We ran r2SCAN on Mo2CAl (space group P-6m2) (on the lattice of Mo2CSi) and found that its density of states within about 0.2 eV of the Fermi level is 0.515 states/eV per atom, its mean Fermi velocity is 3.749 10⁵ m/s, its Drude plasma energy (mean over directions) is 4.374 eV, its Drude plasma energy (in the basal plane) is 4.978 eV, its Drude plasma energy (along c) is 2.801 eV and its resistivity times mean free path, ρλ (mean over directions) is 11.14 10⁻¹⁶ Ω m².
When breithauptite (NiSb) (space group #194) is calculated with WC, the density of states within about 0.2 eV of the Fermi level is 0.514 states/eV per atom.
When delta′-LiAl3 is calculated with revPBE, the density of states within about 0.2 eV of the Fermi level is 0.322 states/eV per atom and the mean Fermi velocity is 11.54 10⁵ m/s.
We ran LDA on cubic LaH2 and found that its density of states within about 0.2 eV of the Fermi level is 0.323 states/eV per atom and its mean Fermi velocity is 5.013 10⁵ m/s.
When Ti2Mo2CN (space group #119) is calculated with PBEsol, the density of states within about 0.2 eV of the Fermi level is 0.798 states/eV per atom, the shear modulus (Hill average) is 96.57 GPa, the Young's modulus (Hill average) is 250.7 GPa, the elastic constant C11 is 458.8 GPa, the elastic constant C12 is 143.7 GPa and the elastic constant C13 is 132.4 GPa.
We ran r2SCAN on Nb2InC MAX phase (space group P63/mmc) and found that its density of states within about 0.2 eV of the Fermi level is 0.428 states/eV per atom.
When LuTl3 (space group #221) is calculated with PBEsol (remark: doubtful), the density of states within about 0.2 eV of the Fermi level is 0.434 states/eV per atom and the mean Fermi velocity is 7.511 10⁵ m/s.
When TaMo2 (space group #139) (at the lattice parameters of WMo2) is calculated with PBE, the density of states within about 0.2 eV of the Fermi level is 0.432 states/eV per atom, the mean Fermi velocity is 7.943 10⁵ m/s, the shear modulus (Hill average) is 123.0 GPa, the Young's modulus (Hill average) is 321.8 GPa, the elastic constant C11 is 476.3 GPa and the elastic constant C12 is 180.4 GPa.
We ran LDA on SrAl2Si2 (space group P-3m1) and found that its density of states within about 0.2 eV of the Fermi level is 0.152 states/eV per atom.
We ran PBEsol on WVC2 (space group #187) and found that its density of states within about 0.2 eV of the Fermi level is 0.662 states/eV per atom, its mean Fermi velocity is 2.708 10⁵ m/s, its shear modulus (Hill average) is 209.5 GPa, its Young's modulus (Hill average) is 523.7 GPa, its elastic constant C11 is 600.4 GPa and its elastic constant C12 is 219.0 GPa.
In experiments on RuO2 (P42/mnm), the plasma energy is 5.22 eV (Drude term of Drude-Lorentz fit, bulk) and the plasma energy is 3.16 eV (in the basal plane, for light polarised along a, at 10 K and at room temperature, from optical reflectivity, on a single crystal). When rutile-type RuO2 is calculated with PBEsol, the density of states within about 0.2 eV of the Fermi level is 0.564 states/eV per atom, the Drude plasma energy (mean over directions) is 3.635 eV, the Drude plasma energy (in the basal plane) is 3.607 eV, the Drude plasma energy (along c) is 3.689 eV, the resistivity times mean free path, ρλ (mean over directions) is 11.69 10⁻¹⁶ Ω m² and the resistivity times mean free path, ρλ (in the basal plane) is 12.18 10⁻¹⁶ Ω m².
Experiment gives Sn (Fd-3m) at ambient pressure a C12 of 29.3 GPa (inelastic neutron scattering) and a C44 of 36.2 GPa (inelastic neutron scattering). Experiment gives Sn (body-centred tetragonal, I41/amd) at ambient pressure a Young's modulus of 55 GPa. Experiment gives Sn (α (diamond cubic), Fd-3m) at ambient pressure a C11 of 69.1 GPa. Experiment gives Sn (β-Sn (white), I41/amd) at ambient pressure a shear modulus of 19.9 GPa. When gray tin (Sn) (at 4 GPa) is calculated with PBEsol, the density of states within about 0.2 eV of the Fermi level is 0.038 states/eV per atom, the shear modulus (Hill average) is 22.53 GPa, the Young's modulus (Hill average) is 60.13 GPa, the elastic constant C11 is 81.13 GPa, the elastic constant C12 is 50.29 GPa and the elastic constant C44 is 29.05 GPa.
When CuRh (space group #164) is calculated with PBE, the density of states within about 0.2 eV of the Fermi level is 1.084 states/eV per atom and the mean Fermi velocity is 3.416 10⁵ m/s.
When hcp Y is calculated with PBE, the density of states within about 0.2 eV of the Fermi level is 1.944 states/eV per atom, the mean Fermi velocity is 2.595 10⁵ m/s, the Drude plasma energy (mean over directions) is 3.952 eV, the Drude plasma energy (in the basal plane) is 3.315 eV, the Drude plasma energy (along c) is 4.989 eV and the resistivity times mean free path, ρλ (mean over directions) is 10.43 10⁻¹⁶ Ω m².
When TiNbSiGe (space group Cmm2) is calculated with r2SCAN, the density of states within about 0.2 eV of the Fermi level is 0.433 states/eV per atom, the mean Fermi velocity is 4.527 10⁵ m/s, the Drude plasma energy (mean over directions) is 4.775 eV and the resistivity times mean free path, ρλ (mean over directions) is 13.12 10⁻¹⁶ Ω m².
When hcp Re (space group P63/mmc) is calculated with PBE, the density of states within about 0.2 eV of the Fermi level is 0.871 states/eV per atom and the mean Fermi velocity is 5.368 10⁵ m/s.
When YNi2Si2 (space group #139) is calculated with rSCAN, the density of states within about 0.2 eV of the Fermi level is 0.582 states/eV per atom.
When L21 TiRu2Al is calculated with r2SCAN (remark: doubtful: the average over energy may be far from the value at the Fermi level itself, and can even change the other way), the density of states within about 0.2 eV of the Fermi level is 0.874 states/eV per atom.
When B19 WIr (space group Pmma) (+1.5% biaxial strain in the (001) plane, other dimensions held) is calculated with PBEsol, the density of states within about 0.2 eV of the Fermi level is 0.616 states/eV per atom, the mean Fermi velocity is 5.770 10⁵ m/s, the Drude plasma energy (mean over directions) is 6.472 eV, the resistivity times mean free path, ρλ (mean over directions) is 7.651 10⁻¹⁶ Ω m², the energy relative to the unstrained cell is 17.63 meV/atom and the mean in-plane stress, positive in tension is 12.36 GPa.
When TiNi2B (space group #225) is calculated with RPBE, the density of states within about 0.2 eV of the Fermi level is 0.756 states/eV per atom and the mean Fermi velocity is 2.488 10⁵ m/s.
In the lab, unstrained NbC (B1, Fm-3m) shows a shear modulus of 188 GPa (300 K). In the lab, unstrained NbC (Fm-3m) shows a Young's modulus of 580 GPa. When NbC (space group #187) (at the lattice parameters of NbN) is calculated with LDA, the density of states within about 0.2 eV of the Fermi level is 0.704 states/eV per atom, the mean Fermi velocity is 4.186 10⁵ m/s, the shear modulus (Hill average) is 133.2 GPa, the Young's modulus (Hill average) is 357.4 GPa, the elastic constant C11 is 605.9 GPa and the elastic constant C12 is 270.5 GPa.
When A15 Mo3Ge is calculated with PBE (remark: doubtful), the density of states within about 0.2 eV of the Fermi level is 0.516 states/eV per atom.
We ran LDA on TaW2 (space group Fmmm) and found that its density of states within about 0.2 eV of the Fermi level is 0.432 states/eV per atom and its mean Fermi velocity is 8.250 10⁵ m/s.
We ran PBEsol on Lu3InP (space group #221) and found that its density of states within about 0.2 eV of the Fermi level is 0.363 states/eV per atom, its shear modulus (Hill average) is 45.93 GPa, its Young's modulus (Hill average) is 113.7 GPa, its elastic constant C11 is 194.3 GPa, its elastic constant C12 is 11.05 GPa and its elastic constant C44 is 27.79 GPa.